Simulation summary

Experiment gives BaSe3 (P-421m) a volume of 28.15 Å³/atom (diffraction). According to HSE06, BaSe3 (#7) (remark: doubtful: it relaxed to a cell whose proportions differ from the given one's by over 8%) has an average volume per atom of 32.8 Å³/atom.